With Boltzmann equation in r2SCAN, we obtain for Cu₂GeSTe₃Zn (Cm, No. 8) (remark: without scattering by electrons) a lattice thermal conductivity anisotropy ratio κ_max/κ_min at room temperature (BTE, r2SCAN) of 1.18, a lowest directional κ_L at room temperature (r2SCAN, phonon BTE) of 5.96 W m-1 K-1 and a r2SCAN BTE lattice thermal conductivity at room temperature, averaged over x, y and z of 6.64 W m-1 K-1.
Calculations on the (112̄0) surface plane of BMg₃N₃ (P6₃cm, No. 185) with r2SCAN yield a surface formation energy of 1.06 J/m².
With r2SCAN, quasi-harmonic to first order, we obtain for Ca2ZrO4 (Pbam) a mean linear thermal expansion coefficient at room temperature from r2SCAN of 10.42 ×10⁻⁶ K⁻¹, a linear thermal expansivity α averaged from 300 K to 1000 K using the r2SCAN meta-GGA of 11.8 ×10⁻⁶ K⁻¹, a thermodynamic Gruneisen parameter γ_th at room temperature from the r2SCAN meta-GGA of 1.60 and an α_V B_T (300 K, r²SCAN) of 4.00 MPa/K.
Calculations on O₉Rb₂Si₃Ti (P6₃/m, No. 176) (temperature: 300, mass of: Ti, mass: 178.5) with Boltzmann equation in the hybrid HSE06, with Ti's mass set to 178.5 yield a ⟨κ_l⟩ (300 K, BTE, HSE06, one element assigned a different mass) of 2.41 W m-1 K-1, a maximum directional κ_lat at room temperature from the phonon BTE with HSE06 force constants and an artificial mass for one element of 2.92 W m-1 K-1, a smallest principal value of the HSE06 BTE lattice thermal conductivity tensor at room temperature with the mass of one element artificially altered of 2.15 W m-1 K-1, a ratio of maximum to minimum directional lattice thermal conductivity at room temperature from the Boltzmann transport equation with HSE06 and a modified atomic mass for one element of 1.36, an average κ_L without isotope scattering at room temperature (HSE06 BTE, one element's mass modified) of 2.43 W m-1 K-1 and a mean relative phonon linewidth at room temperature (BTE, HSE06, one element's mass changed) of 2.35 %.
Calculations on the (121) surface plane of MgO₄SnZn (Imma, No. 74) with r2SCAN yield a surface formation energy of 1.58 J/m².
With r2SCAN, for the best-conducting or the mean polarisation, we obtain for AlTh (Cmcm, No. 63) (remark: above a zero of ε1 at 1.42 eV that is too damped to count) an energy of the first plasmon for the polarisation of highest conductivity or averaged over polarisations of 13.55 eV.
With r2SCAN, we obtain for the (120) surface plane of C₅Lu₄Ni₂ (Pmm2, No. 25) (non-spin-polarized) a surface formation energy of 1.94 J/m².
With r2SCAN, from the optical spectrum, we obtain for C₂HoTa (R3̄m, No. 166) a free-carrier plasma frequency ω_p of 3.38 eV.
Calculations on NaNbS6 (Cc) with the Bethe-Salpeter equation (on r2SCAN's bands) yield a Bethe-Salpeter binding energy E_b of the first singlet exciton of 0.577 eV, an energy of the lowest singlet exciton relative to the lowest triplet of 180.3 meV and an energy of the first non-dark singlet exciton relative to the lowest singlet of 0.000 meV.
With HSE06, of the electrons alone, at long wavelengths, we obtain for stannite-type Ag₂S₄SnZn an optical birefringence of 0.066 and a real part of the refractive index of 2.436.
Calculations on BiIO₂Pb (I4mm, No. 107) with r2SCAN yield an atomic volume of 22.7 A^3/atom.
With r2SCAN, we obtain for C₃HfTa₂ (P3̄m1, No. 164) an enthalpy of formation of -0.85 eV atom⁻¹.
With phonons alone in r2SCAN, at 300 K, we obtain for C₅NbZr₄ (I4/mmm, No. 139) an electronic mean free path ℓ at room temperature from r²SCAN, with any spin–orbit coupling correction included of 7.6 nm and a ρ_ph(300 K) of 26.70 micro-ohm cm.
With r2SCAN, we obtain for the (221) surface plane of Nb₄SiZn (P4/mcc, No. 124) a vacuum work function of 4.03 eV.
Calculations on Ga₃Pd₂Sm (P6/mmm, No. 191) with isotropic Eliashberg theory in r2SCAN yield a T_c (iso. Eliashberg, r2SCAN, incl. any SOC correction) of 1.3 K.
Calculations on the (010) surface plane of Nb₂O₄Sr (Pbcm, No. 57) with r2SCAN yield an ionization potential (IP) of 2.43 eV.
With HSE06, on the structure from r2SCAN, we obtain for CuMnO2 (C2/m) an ion-clamped dielectric constant of 5.78.
Calculations on B2 AgMg (Pm3̄m, No. 221) with r2SCAN yield an atomic volume of 17.9 A^3/atom. Experimentally, it has a volume of 16.85 Å³/atom (diffraction).
With Boltzmann equation in r2SCAN, we obtain for Al₂P₄SnZn (I4̄2m, No. 121) a ratio of coherence conductivity κ_c to total lattice thermal conductivity κ_L at room temperature (BTE with the r2SCAN functional) of 0.31 %, a lattice thermal conductivity anisotropy ratio κ_max/κ_min at room temperature (BTE, r2SCAN) of 1.34, a lowest directional κ_L at room temperature (r2SCAN, phonon BTE) of 27.85 W m-1 K-1, a mean phonon Γ/ω at room temperature (r2SCAN BTE) of 0.59 %, a r2SCAN BTE lattice thermal conductivity at room temperature, averaged over x, y and z of 34.12 W m-1 K-1 and a direction-averaged κ_L (r2SCAN, 300 K, 20 nm grains) of 4.99 W m-1 K-1.
Calculations on TiTa2Mo (F-43m) (spin-orbit: if heavy) with the Boltzmann equation for a metal (on r2SCAN's electron-phonon coupling, with PBEsol's spin-orbit correction) yield a phonon-limited electrical resistivity at room temperature (r2SCAN, including any spin-orbit correction) of 28.69 micro-ohm cm, a lowest principal value of ρ_e-ph at room temperature from r2SCAN with any correction for spin-orbit interaction of 28.69 micro-ohm cm, a ρ_max/ρ_min over directions (r2SCAN, SOC-corrected where applicable) of 1.00, an electronic mean free path ℓ at room temperature from r²SCAN, with any spin–orbit coupling correction included of 1.8 nm, a Drude relaxation time at room temperature (r2SCAN, with any spin-orbit correction) of 3.1 fs and a ρ(300 K) for 8 nm × 8 nm wire (r2SCAN, SOC-corrected where applicable) of 34.0 micro-ohm cm.
With PBEsol, we obtain for LaPtAg (Cmcm) a volumetric mass density of 10.87 g/cc, an E_compound − E_competing phases of 51 meV per atom and a N(E_F) of 0.58 per eV per atom.
With r2SCAN, from the elastic constants, we obtain for O₁₂Y₄Zr₃ (P1, No. 1) a compressional wave speed in the polycrystal of 7.17 km s⁻¹, a polycrystalline transverse sound velocity of 3.81 km s⁻¹ and a Debye characteristic temperature from elastic data of 535 K.
With r2SCAN, we obtain for CrScSe₄V (Cm, No. 8) a phonon mean free path at 50% cumulative lattice thermal conductivity at room temperature (BTE, r2SCAN) of 36.3 nm and a four-phonon contribution to the total scattering rate of heat-carrying phonons at room temperature (BTE, r2SCAN) of 3.8 %.
With r2SCAN, we obtain for Cd3MnTe4 (I-42m) (remark: without LO-TO splitting) a top zone-centre optical mode of 185 cm⁻¹.